DFT results

HgCd2S3 (space group P3m1, trigonal) / DFT-PBEsol / volume 25.0 Å³ per atom
C26H10F4S4 (space group P21/c, monoclinic), pressure: 2 GPa / r2SCAN+D3(BJ) / volume 10.2 Å³ per atom [lab value: C26H10F4S4 (P21/c) at ambient pressure: volume 11.46 Å³/atom (113 K, diffraction)]
In4Ga3AlSb8 (space group P-4m2) / PET-OMat-S (machine-learned potential) / volume 33.2 Å³ per atom
CBrN (space group P4/nmm, tetragonal), pressure: 0.5 GPa / DFT (LDA) / volume 19.6 Å³ per atom